Calculated properties

Formula & Symmetry & Case & Theory & Remark & Net moment [μB per atom] & measured \\
\hline
CoCu & R-3m & - & LDA & - & 0.73 & - \\
RbCoVO4 & Pna2_1 & - & r2SCAN & - & 0.00 & - \\
FeSi2 & Fmmm & - & PBE & - & 0.00 & - \\
MnTe & I-4m2 & at 6 GPa & RPBE & - & 0.00 & - \\
RuIrCo & Imm2 & - & PBE & - & 0.27 & - \\
Ge2MoCrTe6 & - & atomically thin sheet, under an in-plane biaxial strain of +1% & LDA & - & 0.59 & - \\
PdMn & P4/mmm & - & r2SCAN & - & 0.00 & - \\
LiCrCO4 & Pnma & - & r2SCAN & - & 0.43 & - \\
cubic PbVO3 & - & - & optB88-vdW & - & 0.07 & - \\
MnFeNi2P2 & Pmn2_1 & - & PBEsol & - & 0.48 & - \\
CrFeBAs & Pmn21 & on the lattice of CrFeBP & PBE & - & 0.47 & - \\
TiVO4 & Pmc2_1 & - & PBE & - & 0.17 & - \\
Co3Pt2Cu3Al8 & Pmm2 & - & vdW-DF-C09 & doubtful: the smearing may have much effect on the result & 0.04 & - \\
cubic LaCoO3 & - & - & PW91 & doubtful & 0.31 & LaCoO3 (phase not stated): saturation moment per atom 0.14 μB (epitaxial film under tensile strain) \\
LaMnGe3 & P6_3/mmc & - & PBE & - & 0.39 & - \\
SrCo2As2 & I4/mmm & - & LDA & - & 0.12 & - \\
MnSe & R-3m & - & PBE0 & - & 0.00 & - \\
Sr2ZrRuO6 & I4/m & - & PBEsol & - & 0.20 & - \\
Fe2Co3Pt3 & P-4m2 & +1.6% biaxial (001) strain at constant perpendicular cell length & PBE & - & 1.55 & - \\
CoPd2Ni & P4/mmm & +3% biaxial (110) strain at constant perpendicular cell length & PBE & - & 0.86 & - \\
MnFe2Al & I4/mmm & biaxial ε_∥ = +0.75%, (100) plane & PBEsol & - & 0.00 & unstrained MnFe2Al (Fm-3m): saturation moment per atom 0.395 μB (magnetization) \\
WVS2Se2 & P3m1 & - & PBE & - & 0.14 & - \\
Na2CoMnF7 & Imma & - & r2SCAN & - & 0.64 & - \\
VSnSe4 & P2/m & - & LDA & - & 0.00 & - \\